{"compound": "trirutile MnSb₂O₆", "system": "(110) surface plane", "method": "r²SCAN", "work function φ [eV]": 6.0}
{"compound": "Ti3Ga2N2", "space_group": "P63/mmc", "method": "r²SCAN", "crystal density [g/cm³]": 5.75, "atomisation energy per atom [eV atom⁻¹]": 5.44, "density of states at the Fermi level [per eV per atom]": 0.491}
{"compound": "Pb2Mn3O8", "space_group": "C2/m", "system": "(100) surface", "method": "r2SCAN+U+rVV10", "surface energy per unit area [J/m2]": 0.3}
{"compound": "In3Se4S", "space_group": "Cm", "system": "(001) surface, slab: large", "method": "RPBE", "RPBE adsorption energy of COOH [eV]": 0.11}
{"compound": "Li₂CaZrF₈", "space_group": "I4̄", "method": "a hybrid's calculation of manganese's light (HSE06 ΔSCF on r2SCAN+U's structure, scaled to measurement)", "Eem(Mn²⁺) [eV]": 2.56}
{"compound": "Ag3AsO4", "space_group": "P-43n", "system": "(110) surface", "method": "r²SCAN", "surface energy per unit area [J/m2]": 0.4}
{"compound": "ZrV₄O₁₂", "space_group": "R3̄", "system": "element: O", "method": "r2SCAN+U", "O vacancy formation energy E_vac at the surface [eV]": 2.74}
{"compound": "Ni3Bi2S2", "space_group": "I213", "expt.": "Ni3Bi2S2 (C2/m): band gap = 0 eV (a metal, no gap)", "method": "r2SCAN+rVV10", "theoretical bandgap energy [eV]": 0.0}
{"compound": "La2SnO2", "space_group": "I4/mmm", "method": "r²SCAN", "crystal density [g/cm³]": 5.94, "signed distance to the hull of all other phases (positive above) [meV per atom]": -10, "atomisation energy per atom [eV atom⁻¹]": 6.10, "density of states at the Fermi level [per eV per atom]": 0.31}
{"compound": "VTc₂Sb", "space_group": "Fm3̄m", "system": "(100) surface plane", "method": "r2SCAN+rVV10", "work function φ [eV]": 4.6}
{"compound": "KNa₇Ba₄Mg₄(PO₄)₈", "space_group": "P1", "method": "r²SCAN", "compression modulus [GPa]": 82}
{"compound": "ZnBe2S3", "space_group": "Cmc21", "system": "P on S's site", "method": "the study of a defect (r2SCAN, against HSE06's band edges, with one trapped carrier's self-interaction removed)", "mid-gap defect formation energy in the most favourable chemical-potential limit [eV]": 0.51}
{"compound": "LiScHf₅Zr₁₄O₃₉", "space_group": "P1", "method": "r²SCAN", "compression modulus [GPa]": 192}
{"compound": "HfZr₂TaC₂N₂", "space_group": "Cmmm", "method": "r²SCAN", "crystal density [g/cm³]": 10.35, "signed distance to the hull of all other phases (positive above) [meV per atom]": 37, "atomisation energy per atom [eV atom⁻¹]": 7.72, "density of states at the Fermi level [per eV per atom]": 0.30}
{"compound": "LaNi₂Al₃", "space_group": "P6/mmm", "system": "(112̄0) surface plane, NSP calculation", "method": "r²SCAN", "surface energy per unit area [J/m2]": 1.5}
{"compound": "DyUO₄", "space_group": "I4₁/amd", "method": "r²SCAN", "remark": "4f moments left out", "largest atom-resolved magnetic moment [Bohr magnetons]": 0.95, "saturation magnetization [T]": 0.15, "E(lowest non-FM order) − E(FM) [meV per magnetic atom]": 5}